Computed values

DFT-r2SCAN gives Sr3PCl3 (space group No. 221) an atomic volume of 31 A^3/atom.
DFT-r2SCAN gives V6Mo3AlZn2 (space group No. 71) an atomic volume of 14 A^3/atom.
DFT-r2SCAN gives Cu2TlAlOSe3 (space group No. 1) an atomic volume of 20 A^3/atom.
r2SCAN+rVV10 predicts that CoMn3B2 (space group No. 42) has an atomic volume of 9 A^3/atom.
DFT-r2SCAN gives CaLaAu4 (space group No. 44) an atomic volume of 23 A^3/atom.
DFT-r2SCAN gives Tl2SeBr6 (space group No. 87) an atomic volume of 32 A^3/atom.
r2SCAN+rVV10 predicts that In4GaAs3Sb2 (space group R3m) has an atomic volume of 30 A^3/atom.
DFT-HSE06 predicts that Cs2NaGaBr6 (space group Fm-3m) has an atomic volume of 34 A^3/atom.
DFT-r2SCAN gives CoAs2 (space group P21/c) an atomic volume of 15 A^3/atom. Measurements on it find a volume of 15.42 Å³/atom (diffraction).
OFR2 gives Hf2N (space group No. 58) an atomic volume of 15 A^3/atom.
DFT-r2SCAN gives CoIr3Sb4Te4 (space group No. 146) ((0001) in-plane biaxial strain of +2.4%) an atomic volume of 23 A^3/atom.
DFT-PBEsol gives SrSe2 (space group C2/c) an atomic volume of 28 A^3/atom.
DFT-r2SCAN predicts that AgIn4AlSe8 (space group No. 111) has an atomic volume of 28 A^3/atom.
rSCAN predicts that Zr2WRh (space group No. 123) has an atomic volume of 18 A^3/atom.
SevenNet-l3i5 (machine-learned potential) gives CdS (space group P63mc) an atomic volume of 26 A^3/atom. In the lab, CdS (F-43m) shows a volume of 24.81 Å³/atom (diffraction).
SevenNet-l3i5 (machine-learned potential) predicts that LaFeAl4Ge2 (space group No. 166) has an atomic volume of 20 A^3/atom.